Computed values

1. LiAg2Cd (space group P4/mmm, #123): PET-MAD-S 1.6 (machine-learned potential) incompressibility 62 GPa
2. WGeSi (space group Cmcm), (010) surface, 8.1 Å film: PET-MAD-S 1.6 (machine-learned potential) surface energy γ 1.65 J/m2
3. MgYAg (space group P31m, #157), Zr on the Y site, 1 in 9: GGA-PBEsol electronic DOS in a window of about ±0.4 eV centered on the Fermi energy 0.859 states/eV per atom
4. GeSb2Se2Te2 (space group R3m, #160), sheet, 1 layer: r²SCAN (remark: doubtful) conduction band minimum below the vacuum level 3.88 eV
5. elemental silicon-III: Tersoff (force field) V/N 18.3 Å³ per atom [measured: volume = 18.26 Å³/atom (diffraction)]
6. caesium lead bromide (1 0 0) (space group I4/mcm, #140), 16.2 Å film: PET-OMAD-S (machine-learned potential) surface energy γ 0.12 J/m2
7. Sb2Te3 (space group Immm): GGA-PBEsol enthalpy of formation -0.01 eV atom⁻¹ [measured: Sb2Te3 (rhombohedral, R-3m): formation enthalpy = -56.5 kJ/mol (298 K)]
8. SnGeSi4N8 (space group Pm, #6): HSE06@PBE calculated widest band gap in the vicinity of the Fermi level 4.016 eV, calculated HOMO-LUMO gap 4.016 eV
9. Fe5PtNi4 (space group Pmmm), (110) surface, 6.3 Å film: GGA-PBE average nearest-neighbour interatomic distance 2.493 Å, film thickness measured between the outermost atomic centers 4.380 Å, minimum interatomic distance 2.477 Å
10. WMo2 (space group P-3m1, #164): r²SCAN electronic DOS in a window of about ±0.2 eV centered on the Fermi energy 0.502 states/eV per atom, average electron speed at the Fermi level 8.013 10⁵ m/s
11. columbium carbide (space group F-43m, #216), Ga on the Nb site, 1 in 16: GGA-PBE lattice constant a 4.832 Å, relative change in volume per atom -0.332 %
12. Co3NiSi8 (space group Cmmm, #65), neutral missing Co atom (site 1 of 2), 24-atom cell: GGA-PBEsol electronic DOS in a window of about ±0.4 eV centered on the Fermi energy 0.264 states/eV per atom
13. SrCdAs2O7 (space group P-1, #2): MACE-MPA-0 (machine-learned potential) enthalpy of formation -1.83 eV atom⁻¹
14. CdZnO2 (space group P3m1, #156), neutral missing Zn atom (site 2 of 2), 32-atom cell: HSE calculated widest band gap in the vicinity of the Fermi level 0.707 eV, calculated HOMO-LUMO gap 0.062 eV, total spin moment per cell 1.999 μB, largest on-site spin moment 0.471 μB
15. anatase-type zirconium(IV) oxide (0 0 1), 13.5 Å film: PW91 calculated direct band gap 3.236 eV [measured: bulk ZrO2 (monoclinic, P21/c): smallest direct gap = 5.3 eV (electron energy loss spectroscopy)]
16. TaNbAs4 (space group Cm, #8): MACE-MPA-0 (machine-learned potential) V/N 18.1 Å³ per atom